DFT results

Crystal	Space group	Case	Functional	Conduction band minimum below the vacuum level [eV]	measured
hexagonal RbY2TlS4 (11-20)	#187	t_film = 8.0 Å	HISS	1.74	-
Ti2Pd2InBi	I-42d	(110) surface, 4.4 Å film	r2SCAN	4.06	-
epsilon-indium monoselenide	#187	isolated sheet, 2L	r2SCAN+D3(BJ)	4.41	InSe (layered, R3m): electron affinity 4.45 eV (few layers)
tetragonal CdHg2Zn2Te5 (100)	#119	t_film = 8.9 Å	LDA	4.02	-
orthorhombic Bi3InTe6 (010)	#36	t_film = 7.6 Å	SCAN+rVV10	4.42	-
orthorhombic CdZn4Se3Te2 (010)	#44	t_film = 4.2 Å	N12-SX	2.82	-
monoclinic RbVCl6 (010)	#12	t_film = 17.2 Å	HSE06	6.13	-
YTaO4	I41md	(110) surface, 4.9 Å film	MGGAC	2.96	-